Computed values

Formula; Space group; Case; Theory; Remark; V/N [Å^3/atom]; experiment
NbCu2; P6/mmm; -; OFR2; -; 13; -
Mo1 S8 Ti1 W2; P3m1; +1.6% equibiaxial strain in (0001); rev-vdW-DF2; -; 19; -
Bi2 Se7 Sr2; Imma; -; PBEsol; -; 30; -
Zn3SSeTe; Imm2; -; PBEsol; -; 23; -
Au1 Pt9 Sn2; P4/mmm; +3% equibiaxial strain in (001); r2SCAN; -; 16; -
SnSc6Te10; R-3m; +3% biaxial strain in the (0001) plane; PET-OMAD-S+D3(BJ) (machine-learned potential); -; 28; -
Co1 Pd1 Zn6; P4/mmm; at a pressure of 15 GPa; BEEF-vdW; -; 13; -
HfPdSb; P-62m; +1% biaxial strain in the (0001) plane; rMS-RPBEl; -; 19; -
Cs2KMoBr6; Fm-3m; -; HSE06; -; 38; -
C1 Ti1; Cmmm; -; LDA; -; 10; C1 Ti1 (Fm-3m): volume 10.13 Å³/atom (diffraction)
ordered Mg₀.₂₅Hg₀.₇₅S₀.₅Se₀.₅; R3m; -; PBEsol; -; 26; -
Zr5Au4Co; P4/mmm; -; SevenNet-l3i5 (machine-learned potential); -; 19; -
Cs2 F5 O1 Rb1 Ta1; I4mm; -; PBEsol; -; 21; -
C₁₀H₁₀Br₂N₂; P-1; at a pressure of 4 GPa; rVV10; -; 10; -
Al2 B2 P3 Sb1; P3m1; -; LDA; -; 16; -
PbO2; I41/amd; +1% biaxial strain in the (100) plane; HSEsol; -; 16; unstrained PbO2 (P42/mnm): volume 13.88 Å³/atom (diffraction)
La2 O6 Ru1 Sr1; R-3; -; r2SCAN; -; 15; -
ordered BaAg₂In₁.₅Ga₀.₅; P-4m2; +0.5% [110] uniaxial strain; PBEsol; -; 25; -
I1 O6 Sr1 Tl1; P312; -2% [1-100] uniaxial strain; SOGGA11; -; 17; -
Sn2Te; P63/mmc; -; PET-OMat-S (machine-learned potential); -; 31; -
Al3 Co1 Ti4; Cm; +1% equibiaxial strain in (001); HSE06; -; 15; -
Ge1 Si1 Ta1; P3₁12; -; HSE06; -; 15; -
Co2Au10InSn3; Cm; spins alternating (110) planes; PBEsol; -; 18; -
Co4 Cu1 Mn1 Sn2; P4/mmm; -0.75% equibiaxial strain in (001); r2SCAN; doubtful: it relaxed to a cell whose proportions differ from the given one's by over 8%; 13; -
C10 F4 N4 S4; P2₁/c; -; PET-MAD-S 1.6+D3(BJ) (machine-learned potential); -; 14; -
CdSnBi2; Fm-3m; at 1.5 GPa; PET-MAD-S 1.6 (machine-learned potential); -; 27; -
In3 La1 Se6 Y2; C2/m; C2/m configuration, 56% heteroatomic pairs; PBEsol; -; 28; -
O1 Sb1 Se1; I4/mmm; -; PBEsol; -; 19; -
Cu2ZnSnS4; Fmm2; -; PET-OMat-S (machine-learned potential); -; 20; Cu2ZnSnS4 (I-4): volume 20.02 Å³/atom (293 K, diffraction)
ordered Hf₀.₅Zr₀.₅Mo₂O₈; Pm; -; PET-OMAD-S (machine-learned potential); -; 18; -
titanite-type CaGe₂O₅; C2/c; -2.4% equibiaxial strain in (100); r2SCAN; -; 11; unstrained CaGe2O5 (P1): volume 11.28 Å³/atom (diffraction)
TiW3CN3; P3m1; -; r2SCAN; -; 10; -